Benchmark for C6H12N2O4 (P21)

### Volume
| source | value | notes |
|---|---|---|
| r2SCAN+rVV10 | 8.13 Å³/atom | calculated |
| expt. | 8.45 Å³/atom | 153 K, diffraction |